optB88-vdW gives WNbGe2 (space group P-6m2, #187) a volume per atom of 17 Å³ per atom. DFT (r2SCAN) gives zinc blende cobalt mononitride (-4.5% uniaxial deformation along [110]) a volume per atom of 9 Å³ per atom. DFT (PBEsol) predicts that Ca2Ag2SeTeF2 (space group P4mm) has a volume per atom of 19 Å³ per atom. DFT (PBEsol) gives TbCo2B2 (space group I4/mmm, #139) (remark: not the ground state) a volume per atom of 11 Å³ per atom. hybrid DFT (HSE06) predicts that Mg2AuZn3 (space group R-3m, #166) has a volume per atom of 17 Å³ per atom. DFT (PBEsol) predicts that Na2Hg2TeSe (space group C2/m, #12) has a volume per atom of 29 Å³ per atom. DFT-LDA predicts that Ga2NSb (space group Pmc2_1, #26) has a volume per atom of 18 Å³ per atom. hybrid DFT (HSE06) gives CsK2ScP2O8 (space group P-3m1, #164) a volume per atom of 15 Å³ per atom. As measured, it has a volume of 14.72 Å³/atom (293 K, diffraction). TM predicts that Ba4AsP11 (space group P1, #1) has a volume per atom of 25 Å³ per atom. DFT (PBEsol) predicts that Ti5VAl2C4 (space group P-3m1) has a volume per atom of 12 Å³ per atom. vdW-DF2 gives hexagonal lanthana a volume per atom of 18 Å³ per atom. In experiments on La2O3 (Ia-3), the volume is 18.62 Å³/atom (diffraction). HSEsol gives Al4AsS3 (space group I4/mmm, #139) (+3.6% uniaxial deformation along [001]) a volume per atom of 17 Å³ per atom. hybrid DFT (HSE06) gives ZrWSn2Se4S4 (space group P-1, #2) a volume per atom of 25 Å³ per atom. PET-OMAD-S (machine-learned potential) predicts that MgLa2GeO6 (space group R-3, #148) (under 10 GPa) has a volume per atom of 11 Å³ per atom. HSE12s gives Fe2Ni2In (space group R-3m) (remark: doubtful) a volume per atom of 14 Å³ per atom. DFT (PBEsol) gives eta-Ti3N2 (under 4.5 GPa) a volume per atom of 11 Å³ per atom. vdW-DF3-opt1 gives Ba2Sr2ZnAu (space group P-4m2) a volume per atom of 39 Å³ per atom. DFT (PBEsol) gives Sc4GaPS2 (space group P2/m, #10) a volume per atom of 18 Å³ per atom. DFT (PBEsol) gives Zr2As (space group I4/mmm, #139) (under 16 GPa) a volume per atom of 17 Å³ per atom. DFT (PBEsol) predicts that ZrPd3Au2 (space group Cmmm, #65) has a volume per atom of 16 Å³ per atom. DFT (PBEsol) predicts that Ca4SnAs7 (space group Cm, #8) has a volume per atom of 22 Å³ per atom. DFT (r2SCAN) predicts that La2GaCu3O6 (space group C2/m, #12) has a volume per atom of 15 Å³ per atom. BLYP predicts that SnS2 (tin(IV) sulfide) (space group Pna2_1, #33) has a volume per atom of 34 Å³ per atom. r2SCAN+D3(BJ) gives HfZrPt2S6Se2 (space group Cm) a volume per atom of 21 Å³ per atom.